{"formula": "rhombohedral La6BiAsO12", "sg": "R-3", "xc": "SCAN+rVV10", "electron band mass [m0]": 1.92}
{"formula": "tetragonal InBN2", "sg": "P-4m2", "xc": "PET-MAD-S 1.6 (machine-learned potential)", "C44 [GPa]": 91.32, "Poisson's ratio (Hill)": 0.301, "aggregate compressional wave velocity VP [km/s]": 7.447, "S-wave velocity of the polycrystalline material [km/s]": 3.971, "Debye temperature ΘD from the average sound velocity [K]": 614.2}
{"formula": "tetragonal InGa2P3", "sg": "I-4m2", "case": "biaxially strained by +3% in the (001) plane", "xc": "PET-OMat-S (machine-learned potential)", "volume per atom [Å³ per atom]": 23}
{"formula": "InGa3P2Sb2", "sg": "R3m", "case": "+1.5% shear strain between [11-20] and [1-100]", "xc": "GGA-PBEsol", "lowest q = 0 optical phonon frequency ν_opt (minus sign if imaginary) [cm⁻¹]": 27.18}
{"formula": "trigonal WMo2S5Te", "sg": "P3m1", "case": "biaxially strained by +0.5% in the (0001) plane", "xc": "rVV10", "energy relative to the unstrained structure [meV per atom]": 0.670, "average in-plane stress (σxx + σyy)/2 (tensile > 0) [GPa]": 1.093}
{"formula": "Na3AuO", "sg": "Pm-3m", "case": "+1% biaxial strain in the (001) plane", "xc": "HSE", "theoretical electronic band gap [eV]": 1.8}
{"formula": "trigonal CoBi2O6", "sg": "P-31m", "case": "[0001] axis strained uniaxially by +0.8%", "xc": "GGA-PBEsol", "remark": "doubtful: the cells may be in different spin or electronic states, so their differences needn't come from the stated change", "lowest q = 0 optical phonon frequency ν_opt (minus sign if imaginary) [cm⁻¹]": -175.9}
{"formula": "cubic VGe", "sg": "P2_13", "case": "fixed RuGe cell", "xc": "HSE", "electronic density of states near the Fermi level (within about 0.2 eV) [states/eV per atom]": 0.319}
{"formula": "tetragonal Cd2SiS4", "sg": "I-42m", "case": "[100] axis strained uniaxially by +1%", "xc": "r²SCAN", "lowest q = 0 optical phonon frequency ν_opt (minus sign if imaginary) [cm⁻¹]": 62.70, "average high-frequency dielectric constant": 4.849, "n∞ (orientational average)": 2.202}
{"formula": "cubic Li3Tl", "sg": "Fm-3m", "xc": "SOGGA", "volume per atom [Å³ per atom]": 18, "expt.": "volume = 18.55 Å³/atom (diffraction)"}
{"formula": "InAuNiSn", "sg": "P3m1", "xc": "GGA-PBEsol", "(ρλ)_avg over directions [10⁻¹⁶ Ω m²]": 9.130, "resistivity–mean free path product in the basal plane [10⁻¹⁶ Ω m²]": 7.625, "product of resistivity and electron mean free path along the c direction [10⁻¹⁶ Ω m²]": 15.09, "Poisson's ratio (Hill)": 0.352, "aggregate compressional wave velocity VP [km/s]": 3.852, "S-wave velocity of the polycrystalline material [km/s]": 1.841}
{"formula": "tetragonal LaYAl2", "sg": "P4/mmm", "xc": "r²SCAN", "electronic density of states near the Fermi level (within about 0.2 eV) [states/eV per atom]": 0.407, "Drude ħω_p (rms average over x, y and z) [eV]": 3.648, "intraband plasma frequency ωp (E ∥ ab) [eV]": 3.801, "intraband plasma energy for polarisation parallel to the c axis [eV]": 3.322, "(ρλ)_avg over directions [10⁻¹⁶ Ω m²]": 22.97, "resistivity–mean free path product in the basal plane [10⁻¹⁶ Ω m²]": 21.23}
{"formula": "ilmenite-type ZnTiO3", "sg": "R-3", "case": "+2.4% biaxial strain in the (0001) plane, other dimensions held", "xc": "SG4", "lowest q = 0 optical phonon frequency ν_opt (minus sign if imaginary) [cm⁻¹]": 115.7, "average high-frequency dielectric constant": 5.917, "n∞ (orientational average)": 2.433, "extraordinary minus ordinary refractive index": -0.273}
{"formula": "orthorhombic SiH3I", "sg": "Pmn2_1", "case": "fixed SiH3Br cell", "xc": "PET-MAD-S 1.6+D3(BJ) (machine-learned potential)", "lowest q = 0 optical phonon frequency ν_opt (minus sign if imaginary) [cm⁻¹]": 30.05}
{"formula": "AgAlS2", "sg": "P3m1", "case": "+3% biaxial strain in the (0001) plane, other dimensions held", "xc": "r²SCAN", "remark": "without LO-TO splitting", "maximum zone-center phonon frequency (no LO-TO splitting) [cm⁻¹]": 413}
{"formula": "tetragonal CaIr2SiP", "sg": "I4mm", "xc": "GGA-PBEsol", "bulk modulus B0 [GPa]": 164}
{"formula": "PoAlGaS4", "sg": "I-4", "xc": "r²SCAN", "remark": "without LO-TO splitting", "maximum zone-center phonon frequency (no LO-TO splitting) [cm⁻¹]": 475}
{"formula": "tetragonal MgBe2ZnS4", "sg": "P-42m", "case": "biaxially strained by +2% in the (001) plane", "xc": "evGW0@r²SCAN", "theoretical smallest direct gap [eV]": 4.941}
{"formula": "TaIrRhIn", "sg": "I-4m2", "xc": "HSE", "remark": "without LO-TO splitting", "maximum zone-center phonon frequency (no LO-TO splitting) [cm⁻¹]": 202}
{"formula": "Hg4SiGe3Te4", "sg": "P3m1", "case": "-1.5% biaxial strain in the (0001) plane", "xc": "LDA", "volume per atom [Å³ per atom]": 24}
{"formula": "rhombohedral NaBiHf2O6", "sg": "R3", "xc": "WC", "theoretical electronic band gap [eV]": 3.3}
{"formula": "tetragonal Ta2AsPO10", "sg": "P-4m2", "xc": "r²SCAN", "highest phonon frequency at q = 0 for the cell used in the calculation [cm⁻¹]": 1096}
{"formula": "orthorhombic InAl3P3As", "sg": "Pmm2", "case": "fixed GaAl3P3As cell", "xc": "LDA+SOC", "theoretical electronic band gap [eV]": 1.1}
{"formula": "hexagonal HfAuZn4", "sg": "P6/mmm", "xc": "SevenNet-0 (machine-learned potential)", "lowest q = 0 optical phonon frequency ν_opt (minus sign if imaginary) [cm⁻¹]": 46.06}